TiZrSnSe6 (titanium zirconium tin selenide) (space group P312) by rev-vdW-DF2 -> shear modulus (Hill average) 17.20 GPa, Young's modulus (Hill average) 44.04 GPa, elastic constant C11 87.56 GPa, elastic constant C12 33.77 GPa, elastic constant C13 16.12 GPa, elastic constant C33 34.12 GPa
Ta-Ir compound TaIr (space group Pnma) by PET-OMat-S (machine-learned potential) -> shear modulus (Hill average) 100.4 GPa, Young's modulus (Hill average) 265.2 GPa, Poisson's ratio (Hill average) 0.320, longitudinal speed of sound in a polycrystal 4.487 km/s, transverse speed of sound in a polycrystal 2.307 km/s, elastic Debye temperature 302.7 K
K2SrMnV2O8 (space group P-3m1) by PET-OMat-S (machine-learned potential) -> shear modulus (Hill average) 27.54 GPa, Young's modulus (Hill average) 71.93 GPa, elastic constant C11 102.6 GPa, elastic constant C12 51.84 GPa, elastic constant C13 27.37 GPa, elastic constant C33 137.8 GPa
Nb2CoCu (space group I4/mmm) by PET-OMat-S (machine-learned potential) -> shear modulus (Hill average) 33.93 GPa, Young's modulus (Hill average) 95.62 GPa, elastic constant C11 189.4 GPa, elastic constant C12 182.4 GPa, elastic constant C13 156.6 GPa, elastic constant C33 209.4 GPa
Ti-Ru-Ni-Al compound Ti3Ru4Ni2Al3 (space group P-3m1), P-3m1-ordered, unlike-pair fraction 67% by PET-OMat-S (machine-learned potential) -> shear modulus (Hill average) 97.38 GPa, Young's modulus (Hill average) 250.2 GPa, elastic constant C11 328.7 GPa, elastic constant C12 129.1 GPa, elastic constant C13 121.7 GPa, elastic constant C33 340.0 GPa
Nb4ReMo (space group Cmmm) by PET-OMat-S (machine-learned potential) -> shear modulus (Hill average) 72.92 GPa, Young's modulus (Hill average) 196.3 GPa, Poisson's ratio (Hill average) 0.346, longitudinal speed of sound in a polycrystal 5.433 km/s, transverse speed of sound in a polycrystal 2.635 km/s, elastic Debye temperature 341.4 K
Ag3AuS6 (silver gold sulfide) (space group P1) by r2SCAN meta-GGA -> shear modulus (Hill average) 15.07 GPa, Young's modulus (Hill average) 40.63 GPa, Poisson's ratio (Hill average) 0.348, longitudinal speed of sound in a polycrystal 3.377 km/s, transverse speed of sound in a polycrystal 1.630 km/s, elastic Debye temperature 198.1 K
InAuSb (space group F-43m) by SevenNet-0 (machine-learned potential) -> shear modulus (Hill average) 1.40 GPa, Young's modulus (Hill average) 4.17 GPa, elastic constant C11 51.47 GPa, elastic constant C12 47.21 GPa, elastic constant C44 1.06 GPa, Poisson's ratio (Hill average) 0.486
Ti-Ga compound Ti5Ga (space group Cmmm) by MACE-MPA-0 (machine-learned potential) -> shear modulus (Hill average) 31.84 GPa, Young's modulus (Hill average) 87.32 GPa, Poisson's ratio (Hill average) 0.371, longitudinal speed of sound in a polycrystal 5.508 km/s, transverse speed of sound in a polycrystal 2.493 km/s, elastic Debye temperature 327.4 K
Ni3Sb (space group P63/mmc) by MACE-MPA-0 (machine-learned potential) -> shear modulus (Hill average) 55.46 GPa, Young's modulus (Hill average) 148.8 GPa, elastic constant C11 241.4 GPa, elastic constant C12 113.7 GPa, elastic constant C13 116.2 GPa, elastic constant C33 236.8 GPa
hexagonal TaB2 by SevenNet-0 (machine-learned potential) -> shear modulus (Hill average) 96.58 GPa, Young's modulus (Hill average) 262.1 GPa, elastic constant C11 497.1 GPa, elastic constant C12 267.1 GPa, elastic constant C13 202.2 GPa, elastic constant C33 434.1 GPa [measured: shear modulus 228 GPa (powder), Young's modulus 551 GPa (powder)]
Ir-Al compound IrAl8 (space group I4/mmm) by PET-OMat-S (machine-learned potential) (remark: doubtful: the cell is unstable against strain in DFT) -> shear modulus (Hill average) 21.90 GPa, Young's modulus (Hill average) 61.64 GPa, elastic constant C11 129.5 GPa, elastic constant C12 115.3 GPa, elastic constant C13 84.98 GPa, elastic constant C33 165.4 GPa